HSE06 gives Rb2GeH5F [I4mm, No. 107] a computed energy gap of 2.8 eV. r2SCAN+D3(BJ) gives CH4 [I-43m] a me* of 0.64 m_0. GGA-PBEsol gives Co5Ni [Cmmm, No. 65] (uniaxial [100] strain of +1.6%) a magnetization M of 1.5 μB/atom. PET-OMat-S (machine-learned potential) gives Ir5CoAl4 [P4/mmm, No. 123] an incompressibility of 230 GPa. PET-MAD-S 1.6 (machine-learned potential) gives AuSn [Pm-3m, No. 221] a volume per atom of 22 Å3/atom. Experiment gives AuSn (P63/mmc) a volume of 22.35 Å³/atom (diffraction). rev-vdW-DF2 predicts that Ag2WBr6 [R-3, No. 148] (+1.5% biaxial strain parallel to (0001), zero out-of-plane strain) has an energy relative to the unstrained structure of 1.878 meV atom⁻¹ and a mean in-plane stress σ∥ (positive = tensile) of 0.852 GPa. GGA-PBEsol gives AlB2-type MnB2 [P6/mmm] (+2.25% shear strain between [1-100] and [0001]) (remark: doubtful: the result may have an error that comes from the set-up or the analysis) a largest single-site spin moment (m_max) of 2.122 μ_B. As measured, unstrained MnB2 (P6/mmm) has an ordered moment of 2.6 μB (for Mn, by neutron diffraction). LDA gives HfZrCo2Ni2Zn2 [P-4m2] (remark: doubtful: it includes the strain energy of another functional's geometry) a ΔHf of -0.4 eV/atom. MS1 predicts that C6H16Al2Cl4N2 [P-1, No. 2] (uniaxial [010] strain of -1%) has a computed minimum direct band gap of 6.649 eV. GGA-PBEsol predicts that MnCoNi6 [Pmm2] (+1.5% uniaxial strain along [001]) has a magnetization M of 1.1 μB/atom. LDA predicts that C6H4BCl3N2Se [C2/m, No. 12] (at 6 GPa) has a me* of 2.53 m_0. PET-OMAD-S (machine-learned potential) predicts that Lu3Ru2Al [P4/mmm, No. 123] has a lowest zone-centre optic mode frequency (negative when imaginary) of 63.58 1/cm.